Simulation summary

Task: estimate the r²SCAN+rVV10 result for a neutral Sb-on-Ni antisite in InNiSb [F-43m] (24-atom cell, from the pure elements) (remark: doubtful).
Answer: defect formation energy 3.47 eV

Task: estimate the DD-r²SCANH result for monoclinic SrWO$_4$ [P2/c, #13].
Answer: computed band gap 5.68 eV

Q: What does HSE06 give for rhombohedral Pt$_3$Cu$_2$ [R$\bar{3}$m, #166]?
A: The computed band gap is 0.00 eV.

Q: What does HSEsol give for cobalt on the silicon site (site 3 of 6) in rhombohedral GeSi$_3$C [R3m, #160] (1 in 18)?
A: The density of states within about 0.4 eV of the Fermi level is 0.112 states/eV per atom.

Q: What does r2SCAN give for cubic CaF$_2$ [Fm$\bar{3}$m, #225]?
A: The energy of formation is -4.25 eV per atom.
Experiment gives it a formation enthalpy of -1228 kJ/mol (298 K).

Task: estimate the r2SCAN result for a neutral vacancy on the barium sublattice in tetragonal Ba$_2$Au$_4$In$_3$Sb [P$\bar{4}$m2, #115] (30-atom cell, from the pure elements).
Answer: defect formation energy 3.29 eV

Task: estimate the PBEsol result for RhAl3S6 [R-3].
Answer: energy of formation -0.93 eV per atom

Task: estimate the r2SCAN result for Bi substituting for Sn in Pb3SnO6 [R-3] (1 in 4).
Answer: lattice constant a 5.973 Å, lattice constant c 14.35 Å, mean distance from the doped site to its 6 nearest neighbours 2.139 Å and change in volume per atom 2.576 %

Q: What does PBEsol give for monoclinic CuAl$_2$Se$_3$I [Cm, #8]?
A: The mean electron mass is 0.17 electron masses.

Q: What does r2SCAN give for Bi substituting for W in VWCr2 [P4/mmm] (1 in 8)?
A: The density of states within about 0.4 eV of the Fermi level is 0.733 states/eV per atom.

Task: estimate the HSE06 result for the (010) surface of orthorhombic ScNiGa$_2$ [Cmcm, #63] (14.2 Å film) (remark: doubtful: it includes the strain energy of another functional's geometry).
Answer: surface energy 1.51 J/m²

Q: What does HSE06 give for a neutral vacancy on the chromium sublattice in tetragonal CrIr$_2$Zn [P4/mmm, #123] (32-atom cell)?
A: The density of states within about 0.4 eV of the Fermi level is 0.500 states/eV per atom.

Q: What does TM give for cubic Mg$_3$Au$_4$Sn [Im$\bar{3}$m, #229]?
A: The density of states within about 0.4 eV of the Fermi level is 0.285 states/eV per atom.

Task: estimate the LAK result for orthorhombic TaSi [Pnma, #62].
Answer: density of states within about 0.4 eV of the Fermi level 0.454 states/eV per atom

Task: estimate the HSE06 result for Cd substituting for Cu in LiLa2CuO2S2 [P-4m2] (1 in 4) (remark: doubtful: it includes the strain energy of another functional's geometry).
Answer: substitution energy 2.10 eV

Q: What does sX-LDA give for the (110) surface of monoclinic CuSbS$_2$ [C2/c, #15] (14.7 Å film) (remark: doubtful: this k-mesh is coarse for a metal)?
A: The electron affinity is 4.76 eV.
Experiment gives CuSbS2 (phase not stated) an electron affinity of 3.43 eV (measured ionisation energy minus 300 K indirect gap, XPS and optical absorption).

Q: What does LDA give for a neutral Cu-on-Pd antisite (site 2 of 4) in Zr2Pd9Cu [P4/mmm] (24-atom cell)?
A: The density of states within about 0.4 eV of the Fermi level is 0.539 states/eV per atom.

Q: What does r2SCAN give for ruthenium on the beryllium site in β-BeO (1 in 16)?
A: The net spin moment of the cell is 2 μB.

Q: What does Stillinger-Weber (force field) give for CdHgZn6Te3Se5 [Cm]?
A: The transverse speed of sound in a polycrystal is 2.197 km/s and the elastic Debye temperature is 246.8 K.

Q: What does PET-OMAD-S (machine-learned potential) give for Y2Zn8InGa [Immm]?
A: The volume is 17.2 Å³ per atom.

Task: estimate the LDA result for a two-dimensional (2D) nanosheet of orthorhombic TaPdTe$_5$ [Cmcm, #63] (2 layers).
Answer: computed band gap 0.00 eV
In the lab, bulk TaPdTe5 (layered orthorhombic, Cmcm) shows a band gap of 0 eV (metallic, no gap).

Q: What does HSE06 give for a neutral vacancy on the tantalum sublattice (3-fold site) in monoclinic Ta$_4$IrC$_2$ [P2$_1$/m, #11] (28-atom cell)?
A: The density of states within about 0.4 eV of the Fermi level is 0.370 states/eV per atom.

Q: What does BLYP give for tetragonal LaCuGa$_3$ [I4mm, #107]?
A: The density of states within about 0.2 eV of the Fermi level is 0.353 states/eV per atom.

Q: What does SOGGA give for orthorhombic ordered Pd$_3$Se$_{0.5}$S$_{0.5}$ [Amm2, #38]?
A: The density of states within about 0.4 eV of the Fermi level is 0.582 states/eV per atom.